[Tersoff (force field)] zinc-blende Si0.5Ge0.5, +3.6% [001] uniaxial strain, lateral dimensions fixed (remark: without LO-TO splitting): highest zone-center phonon = 431 cm-1 [lab value: Si0.5Ge0.5 (diamond-type random alloy, Fd-3m): highest zone-centre phonon = 490 cm⁻¹ (film, 300 K, Raman scattering)]
[r2SCAN] orthorhombic Zr2AuCu (space group #65) (remark: without LO-TO splitting): highest zone-center phonon = 229 cm-1
[MACE-MPA-0 (machine-learned potential)] rhombohedral Ba4N2HCl (space group #166) (remark: without LO-TO splitting): highest zone-center phonon = 596 cm-1
[PET-MAD-S 1.6 (machine-learned potential)] tetragonal Ti3VCN3 (space group #99) (remark: without LO-TO splitting): highest zone-center phonon = 607 cm-1